r²SCAN predicts that hexagonal Pd$_2$Ge (P$\bar{6}$2m) (+1% (0001) biaxial strain) has a strain normal to the (0001) plane of -1.606 %.
r²SCAN predicts that RbKCaH$_4$ (I4mm) has a lattice constant a of 4.441 Å, a lattice constant c of 14.48 Å, a density of 1.962 g/cm³, a mean distance to the nearest neighbour of 2.409 Å, a shortest distance from Rb to its first shell of neighbours of 2.798 Å and a longest distance from Rb to its first shell of neighbours of 3.144 Å.
r2SCAN+D4 gives Na$_2$Ag$_2$ThS$_4$ (C2/m) (remark: doubtful: it includes the strain energy of another functional's geometry) a formation energy of -1.32 eV per atom.
GAM predicts that RbSnInF$_6$ (P1) has a hole mass (harmonic mean over directions) of 3.050 m_e.
mBEEF predicts that VNIF$_3$ (P$\bar{1}$) has a calculated smallest direct gap of 1.505 eV.
WC gives WRu$_2$Ir (Ama2) a calculated band gap of 0.00 eV.
r²SCAN gives Mg$_2$PbO$_4$ (Fd$\bar{3}$m) (remark: doubtful: two programs disagree under PBEsol) a hole mass (harmonic mean over directions) of 0.561 m_e.
evGW0@PBEsol predicts that RbIrS$_2$ (R3m) has a calculated smallest direct gap of 2.138 eV.
LDA gives NaLa$_2$TaS$_3$O$_3$ (Pc) (remark: doubtful: it includes the strain energy of another functional's geometry) an energy of mixing from NaLa2TaO6 and NaLa2TaS6 in the P21/c structure of 43.98 meV/atom.
AM05 predicts that Al7P4Sb2As (P1) (remark: doubtful: it includes the strain energy of another functional's geometry) has an energy of mixing from Al7P4Sb3 and Al7P4As3 in the R3 structure of 4.376 meV/atom.
HSE06 gives AlBiO$_4$ (Cmmm) (remark: doubtful: it includes the strain energy of another functional's geometry) a formation energy of -1.69 eV per atom.
SCAN0 predicts that Al$_2$NP (R3m) (-2.4% (0001) biaxial strain) has a calculated band gap of 0.93 eV.
HSE06+D3(BJ) gives C$_5$H$_3$ClN$_2$O$_2$ (P1) (pressurized to 2 GPa) a calculated smallest direct gap of 3.824 eV.
PBEsol+U gives Mg3HgO4 (P3m1) a volume of 13.1 Å³ per atom.
LDA gives SnGe$_4$Se$_4$Te (R3m) a lowest optical phonon at the zone centre (negative if imaginary) of 43.25 cm⁻¹.
r²SCAN predicts that CaRu$_2$GeAs (I4mm) (-0.5% (100) biaxial strain) has a calculated band gap of 0.00 eV.
HSE06 gives CaZnTa$_2$N$_2$O$_4$ (I$\bar{4}$2m) a calculated band gap of 2.22 eV.
HSE06 predicts that wolframite-type NiMoO$_4$ (uniaxial strain ε = +2.4% along [100]) (remark: not the ground state) has a volume of 10.7 Å³ per atom.
HLE16 gives Lu$_4$C$_3$ (I$\bar{4}$3d) a hole mass (harmonic mean over directions) of 0.242 m_e.
As measured, unstrained KTaO3 (Pm-3m) has a smallest direct gap of 4.15 eV (295 K, spectroscopic ellipsometry). r²SCAN gives cubic KTaO$_3$ (uniaxial strain ε = +1% along [111]) a calculated smallest direct gap of 3.221 eV.
PBEsol predicts that Ti$_3$V$_3$Mo$_2$WCo$_3$ (Imm2) has a bulk modulus of 219 GPa.
PET-OMAD-S (machine-learned potential) gives SrCuSeF (P4/nmm) (uniaxial strain ε = -2% along [110]) (remark: without LO-TO splitting) a highest zone-center phonon frequency of 310 cm⁻¹.
r²SCAN gives Mg$_2$PAs$_3$ (Cmc2$_1$) a hole mass (harmonic mean over directions) of 0.247 m_e.
PET-OMat-S (machine-learned potential) gives L12 Pt$_3$Pd a longitudinal speed of sound in a polycrystal of 3.888 km/s, a transverse speed of sound in a polycrystal of 1.500 km/s and an elastic Debye temperature of 203.1 K.
HSE06 gives Na$_2$CdZn$_3$AlGaS$_8$ (P1) a calculated smallest direct gap of 3.528 eV.
PBEsol predicts that Sc$_2$Zr$_2$SiGe$_3$As$_4$ (Fmm2) has a volume of 18.3 Å³ per atom.
Experiment gives BN (hexagonal (layered), P63/mmc) a smallest direct gap of 6.42 eV (film, 300 K, photocurrent excitation spectroscopy). LDA gives BN (P$\bar{6}$m2) (pressurized to 1.5 GPa) a calculated smallest direct gap of 4.231 eV.
Measurements on YNi2Si2 (I4/mmm) find a volume of 14.97 Å³/atom (diffraction). r²SCAN gives YNi2Si2 (I4/mmm) a volume of 14.8 Å³ per atom.
AM05 gives RuPtO$_4$ (Cmmm) (+2.4% (001) biaxial strain) a volume of 10.9 Å³ per atom.
As measured, GaAl2N3 (alloy, P63mc) has a band gap of 4.87 eV (film, optical transmittance and reflectance). LDA (VWN) predicts that GaAl$_2$N$_3$ (P3m1) (-3% uniaxial deformation along [0001], cell otherwise fixed) has a calculated smallest direct gap of 3.330 eV.
PBEsol predicts that TaIr2Ga (P4/mmm) has a calculated band gap of 0.00 eV.
PBEsol predicts that MgAgSn2 (P4/mmm) has a resistivity times mean free path, ρλ (mean over directions) of 9.088 10⁻¹⁶ Ω m², a resistivity times mean free path, ρλ (in the basal plane) of 8.563 10⁻¹⁶ Ω m², a resistivity times mean free path, ρλ (along c) of 10.36 10⁻¹⁶ Ω m², a Poisson's ratio (Hill average) of 0.405, a longitudinal speed of sound in a polycrystal of 3.359 km/s and a transverse speed of sound in a polycrystal of 1.341 km/s.